First-principles data

When C6H18Si2Te (C2/c) is calculated with rVV10, the volume is 10.6 A^3/atom.
We ran Stillinger-Weber (force field) on Zn2Cd5Se2Te5 (R3m) ([0001] axis strained uniaxially by +2.4%) and found that its volume is 30.8 A^3/atom.
When TiS2O6 (P-3m1) is calculated with r2SCAN+D3(BJ), the volume is 13.3 A^3/atom.
We ran SCAN+rVV10 on lanthanum yttrium oxide (LaYO3) (R-3) (under 6 GPa pressure) and found that its volume is 15.1 A^3/atom.
We ran r2SCAN+D3(BJ) on thortveitite-type In2Ge2O7 (C2/m) and found that its volume is 13.1 A^3/atom. Experiment gives it a volume of 12.73 Å³/atom (300 K, diffraction).
We ran MACE-MPA-0 (machine-learned potential) on Ga5PtZr3 (P-62m) and found that its volume is 17.7 A^3/atom.
When AlIn3NAs3 (P3m1) is calculated with vdW-DF, the volume is 26.1 A^3/atom.
When In4Cu2Ag (R-3m) is calculated with r2SCAN meta-GGA, the volume is 20.7 A^3/atom.
We ran PET-OMat-S (machine-learned potential) on Sn2Cu4Eu (I4/mcm) and found that its volume is 18.5 A^3/atom.
When KOH (R3m) is calculated with SevenNet-l3i5 (machine-learned potential), the volume is 15.8 A^3/atom. In experiments on KOH (P21/c), the volume is 14.04 Å³/atom (diffraction).
When HfVSn2S8 (P3m1) is calculated with rev-vdW-DF2, the volume is 21.4 A^3/atom.
When Ti2HfSe6 (P-31m) (P-31m atomic arrangement with 67% mixed pairs) is calculated with rev-vdW-DF2, the volume is 22.6 A^3/atom.
When In2Co (Fddd) ([001] axis strained uniaxially by -1.5%) is calculated with DFT (PBEsol), the volume is 17.5 A^3/atom. As measured, unstrained In2Co (Fddd) has a volume of 18.46 Å³/atom (diffraction).
When Fe4MnV (F-43m) is calculated with r2SCAN meta-GGA (remark: doubtful), the volume is 12.9 A^3/atom.
We ran r2SCAN meta-GGA on ZrLu2CaO6 (R3) and found that its volume is 13.7 A^3/atom.
When Ni2Pd (C2/m) is calculated with PET-OMat-S (machine-learned potential), the volume is 12.4 A^3/atom.
When TaScS4 (P2/m) ((100) biaxial strain, ε = +0.8%) is calculated with rVV10, the volume is 21.7 A^3/atom.
When GaBiTeO6 (P312) is calculated with PET-OMAD-S+D3(BJ) (machine-learned potential), the volume is 12.9 A^3/atom.
When PdNi2Zr5 (P-4m2) is calculated with GAM, the volume is 19.0 A^3/atom.
When Al2ScBN4 (R3m) is calculated with DFT (PBEsol), the volume is 10.2 A^3/atom.
When Zn4Cd2MgTe7 (R3m) (under 4 GPa pressure) is calculated with HSE06 hybrid DFT, the volume is 29.0 A^3/atom.
We ran DFT (PBEsol) on Ir3MoTi2Hf2 (I-4m2) ((001) biaxial strain, ε = +1%) and found that its volume is 16.1 A^3/atom.
When SnCoAg2S4 (I-4) ((001) biaxial strain, ε = -0.5%) is calculated with DFT (PBEsol), the volume is 21.4 A^3/atom.
When CuGaTe2 (Pm) is calculated with r2SCAN+D3(BJ), the volume is 25.9 A^3/atom.
When hcp lutetium is calculated with DFT (PBEsol), the volume is 27.5 A^3/atom. Measurements on Lu (P63/mmc) find a volume of 29.69 Å³/atom (diffraction).
When NiAs-type BeTe (P63/mmc) (at 10 GPa) is calculated with SCAN, the volume is 17.0 A^3/atom.
We ran r2SCAN meta-GGA on Bi2Sr5OTe (P4/mmm) and found that its volume is 33.5 A^3/atom.
We ran HSE06 hybrid DFT on SnCl2F (I4/mmm) (under 4 GPa pressure) and found that its volume is 27.4 A^3/atom.
When AlLaSe3 (Pm-3m) is calculated with r2SCAN meta-GGA, the volume is 23.8 A^3/atom.
When wurtzite-derived Zn2PN3 ([100] axis strained uniaxially by +1.2%) is calculated with PET-OMAD-S (machine-learned potential), the volume is 10.5 A^3/atom.
We ran r2SCAN meta-GGA on Cd4BeS5 (R3m) and found that its volume is 23.3 A^3/atom.
We ran HSE06 hybrid DFT on Ta4Os2NiPdSn4 (I-4) (-1.5% biaxial strain in the (001) plane) and found that its volume is 19.0 A^3/atom.